First-principles data

At the r2SCAN meta-GGA level, TiO<sub>2</sub> (space group P2<sub>1</sub>/m) shows a maximum directional lattice thermal conductivity at 300 K from the Boltzmann transport equation with r2SCAN of 10.20 W/(m·K).
At the r2SCAN meta-GGA level, rock-salt ZrSe (space group Fm-3m) shows a compression modulus of 117 GPa.
At the r2SCAN+rVV10 level, Zn<sub>3</sub>Al<sub>2</sub>Se<sub>6</sub> (space group C2) shows an E<sub>form</sub> of -0.9 eV per atom.
At the HSE06 hybrid DFT level, P<sub>4</sub>ON<sub>6</sub> (space group Pnnm) shows a computed smallest direct gap of 6.36 eV, a density of 2.60 g/cc and an energy relative to the most stable decomposition products of -7 meV per atom.
At the r2SCAN meta-GGA level, Ca5Ir6O18 (space group Im-3) shows a compression modulus of 107 GPa.
At the PBE0, of the electrons alone, at long wavelengths level, Ba<sub>2</sub>Al<sub>6</sub>O<sub>11</sub> (space group Pnnm) shows a Δn of 0.019 and a refractive index of 1.712.
According to r2SCAN meta-GGA, marcasite-type FeP2 (space group Pnnm) has a compression modulus of 188 GPa.
According to r2SCAN+rVV10, the (11-1) surface of Hg8In (space group C2/m) has a surface energy γ of 0.5 J m-2.
At the r2SCAN meta-GGA level, Sc3TiPd4 (space group P4/mmm) shows a density of 7.26 g/cc, an energy relative to the most stable decomposition products of 39 meV per atom, an E<sub>coh</sub> of 4.93 eV per atom and a density of states at the Fermi energy of 0.73 per eV per atom.
According to r2SCAN meta-GGA, CsGa<sub>7</sub> (space group R-3m) has an electrical resistivity of a square nanowire 8 nm wide at 300 K (r2SCAN, with any SOC correction) of 108.7 μΩ-cm, a Drude momentum relaxation time of electrons at 300 K in r2SCAN, with any spin-orbit coupling correction included of 7.3 fs, a phonon-limited resistivity at 77 K from the Ziman formula (r2SCAN, including any spin-orbit correction) of 20.14 μΩ-cm, a plasma frequency (r2SCAN, with any SOC correction) of 2.58 eV, a temperature coefficient of the phonon-limited resistivity at 300 K (r2SCAN, with any spin-orbit correction) of 0.348 % per K and a ρ<sub>max</sub>/ρ<sub>min</sub> over crystal directions of 10.58.
According to r2SCAN meta-GGA, Cr3Si-type Mo<sub>3</sub>Sn has a shear modulus of 111 GPa and an E-modulus of 286 GPa.
At the HSE06 hybrid DFT level, BaTi<sub>2</sub>O<sub>5</sub> (space group C2) shows a computed energy band gap of 3.7 eV. Measurements on it find a band gap of 3.4 eV (single crystal, optical absorption edge).